Simulation summary

SiO(SO4) (C2/c) / HSE06 with spin-orbit coupling where it matters, over all directions / electron effective mass 0.58 m_e
monoclinic Ag2ZnSnTe3S (Cm, No. 8) / r2SCAN+rVV10 / shear modulus 15 GPa / Young's modulus 41 GPa
breithauptite (NiSb) (P63/mmc, No. 194), (10-10) facet, no spin / GGA-PBEsol / work function 4.60 eV
CrGeTeO8 (C2221) / r2SCAN+rVV10 / density 3.70 g/cm³ / energy above competing phases 81 meV/atom / cohesive energy 4.44 eV/atom
triclinic Sr5Rh16O32 (P1, No. 1) / r²SCAN / shear modulus 81 GPa / Young's modulus 210 GPa
hexagonal Co3Ir (P63/mmc, No. 194) / r²SCAN / magnetic moment 1.62 μB/atom
Mg5Zn2O7 (R-3m) / r²SCAN / electronic permittivity by r2SCAN 3.39
Ca3Y2Ti3O12 (Ia-3d) / r²SCAN / formation energy -3.53 eV/atom
orthorhombic NaTaO3 (Pnma), (012) surface / r²SCAN / surface energy 1.28 J/m2
orthorhombic CsAsO3 (Pbcm, No. 57) / DD-r2SCANH with spin-orbit coupling / excess of the least direct gap over the band gap by DD-r2SCANH 0.02 eV
quartz (SiO2) (P3221, No. 154) / r2SCAN+U / density 2.63 g/cm³ [experimental value: density 2.65 g/cm³ (β-quartz (low-temperature, trigonal), 298 K)]
tetragonal SmOBr (P4/nmm, No. 129) / r²SCAN / volume 21.8 Å³/atom [experimental value: volume 20.50 Å³/atom (diffraction)]
orthorhombic Sc3Sb2Se (Immm, No. 71) / r2SCAN+rVV10 / density 5.39 g/cm³ / energy above competing phases 17 meV/atom / cohesive energy 4.86 eV/atom / states at Fermi level 0.36 per eV per atom
CsPt2Zn2 (I4/mmm) / r2SCAN+rVV10 / bulk modulus 79 GPa
rhombohedral BaSrZrNbO6 (R-3, No. 148) / r²SCAN / energy above competing phases 106 meV/atom
RhPO4 (Pnma) / r²SCAN / density 5.16 g/cm³ / energy above competing phases 39 meV/atom / cohesive energy 5.05 eV/atom
orthorhombic Ge5Si (Cmc21, No. 36) / r²SCAN / volume 22.3 Å³/atom
monoclinic Ga2Se3 (13-3) / r²SCAN / surface energy 0.46 J/m2
hexagonal VWC2 (P63/mmc, No. 194) / r²SCAN / density 11.16 g/cm³ / cohesive energy 7.29 eV/atom / states at Fermi level 0.418 per eV per atom
antifluorite Li2S / TDDFT on the F centre (PBE0, in an embedded cluster) / mean energy of the F centre's absorption band by TDDFT 3.00 eV / photon energy of the lowest part of the F centre's band by TDDFT 3.00 eV / splitting of the F centre's band by TDDFT 0.00 eV
tetragonal Fe4Pt3Ga (I4/mmm, No. 139) / r²SCAN / bulk modulus 202 GPa
monoclinic Y4Pt9Al27 (C2/m, No. 12) / r²SCAN / density 6.83 g/cm³ / energy above competing phases 67 meV/atom / cohesive energy 4.97 eV/atom / states at Fermi level 0.15 per eV per atom
trigonal NaMg2Sc2Zr2N3 (P-3m1, No. 164) / r²SCAN / volume 17.0 Å³/atom
tetragonal Ni2GaSi3 (P-4m2, No. 115) / r²SCAN / magnetic moment 0.00 μB/atom
triclinic Ba6Sr7Hg(O2)14 (P-1, No. 2) / r²SCAN / magnetic moment 0.00 μB/atom
KPb4V3O12 (P-3) / HSE / magnetic moment 0.00 μB/atom
hexagonal LiBaSb (P63/mmc, No. 194) / r²SCAN / bulk modulus 32 GPa
Sc6Cu23 (Fm-3m), interstitial H / r²SCAN (remark: in a cell of 29 atoms) / binding energy of one added H atom 0.73 eV / volume that one added H atom takes up -1.2 Å³
beta-BiFeO3 / r2SCAN+U / shear modulus 76 GPa / Young's modulus 200 GPa
cubic Tb6Mg23 (Fm-3m, No. 225) / r²SCAN / density 3.49 g/cm³ / energy above competing phases 18 meV/atom / states at Fermi level 0.61 per eV per atom
orthorhombic AlTi2O5 (Cmcm, No. 63) / r²SCAN / formation energy -3.25 eV/atom
monoclinic AgPH2S (P2, No. 3) / r2SCANh / magnetic moment 0.00 μB/atom